BiVTe4 (C2/m)
functional: DFT-PBEsol
formation energy: -0.1 eV/atom

Ba2ZrTiO6 (Amm2)
functional: DFT-PBE
formation energy: -3.2 eV/atom

MoTe2 (P21/m)
functional: DFT (LDA)
remark: doubtful: it includes the strain energy of another functional's geometry
formation energy: -0.2 eV/atom
experimental value: formation enthalpy = -84 kJ/mol (powder, 298.15 K, quoted from O'Hare and Hope)

Cu3Si4O12 (Im-3)
functional: SevenNet-l3i5 (machine-learned potential)
formation energy: -1.7 eV/atom

MnFeSe2 (P-4m2)
functional: DFT (LDA)
remark: doubtful
formation energy: -0.3 eV/atom

Sr2MgB2S6 (C2/m)
functional: DFT-PBE
remark: doubtful: it includes the strain energy of another functional's geometry
formation energy: -1.2 eV/atom

RuCo2PtSi8 (Pmmm)
functional: optB86b-vdW
remark: doubtful: it includes the strain energy of another functional's geometry
formation energy: -0.4 eV/atom

Sr2HfTiO6 (Amm2)
functional: DFT (LDA)
formation energy: -3.7 eV/atom

ZrTiS3Se (P3m1)
functional: rev-vdW-DF2
formation energy: -1.5 eV/atom

ScZn3CrO6 (R3m)
functional: PBE+U
formation energy: -2.3 eV/atom

Cd3Ge2MgO6 (P4mm)
functional: MACE-MPA-0 (machine-learned potential)
remark: doubtful: it includes the strain energy of another functional's geometry
formation energy: -1.1 eV/atom

B2 NiMn (Pm-3m)
functional: DFT-PBEsol
formation energy: 0.1 eV/atom

Ti3Ga (P4/mmm)
functional: DFT-PBE
formation energy: -0.2 eV/atom

rock-salt PbSe (Fm-3m)
functional: DFT (LDA)
formation energy: -0.5 eV/atom
experimental value: formation enthalpy = -102.9 kJ/mol (298 K)

ScTaO4 (C2/c)
functional: DFT-PBE
formation energy: -3.1 eV/atom

EuPt4In2Al2 (P63/mmc)
functional: PBE+U
formation energy: -0.7 eV/atom

Mg7Hf (Fm-3m)
functional: MACE-MPA-0 (machine-learned potential)
formation energy: 0.1 eV/atom

ordered Hf0.5Zr0.5O2 (P-4m2)
functional: MACE-MPA-0+D3(BJ) (machine-learned potential)
formation energy: -3.7 eV/atom

SrCaTi2O6 (P4/mmm)
functional: DFT-PBE
formation energy: -3.1 eV/atom

Sr2TiRuO6 (I4/m)
functional: DFT-PBEsol
formation energy: -2.6 eV/atom

Sn2GeSi3N8 (Pm)
functional: PET-OMAD-S (machine-learned potential)
formation energy: -0.5 eV/atom

BaCu3Ga4 (P4/mmm)
functional: WC
remark: doubtful: it includes the strain energy of another functional's geometry
formation energy: -0.2 eV/atom

Zn2InFeO5 (P63/mmc)
functional: PBE+U
formation energy: -1.8 eV/atom

Sc2S2Se (P-3m1)
functional: DFT (LDA)
remark: doubtful: it includes the strain energy of another functional's geometry
formation energy: -1.5 eV/atom

NbPtSi2 (P4/mmm)
functional: r2SCAN+rVV10
remark: doubtful: it includes the strain energy of another functional's geometry
formation energy: -0.4 eV/atom

Sn2HgSe3 (P-3m1)
functional: DFT-PBE
formation energy: -0.2 eV/atom

Pt3SSe5 (P3m1)
functional: rev-vdW-DF2
remark: doubtful: it includes the strain energy of another functional's geometry
formation energy: -0.4 eV/atom

Y2ScGaN4 (R3m)
functional: DFT-PBEsol
formation energy: -1.4 eV/atom

MgZr11Si8 (P4/m)
functional: PET-OMat-S (machine-learned potential)
formation energy: -0.8 eV/atom

TaWMo2As4 (Pmm2)
functional: DFT-PBEsol
remark: doubtful: it includes the strain energy of another functional's geometry
formation energy: -0.2 eV/atom

In4GaPSb4 (Cm)
functional: DFT-PBE
formation energy: -0.1 eV/atom

Hf3CN2 (C2/m), C2/m order with 50% unlike pairs
functional: DFT-PBEsol
formation energy: -1.7 eV/atom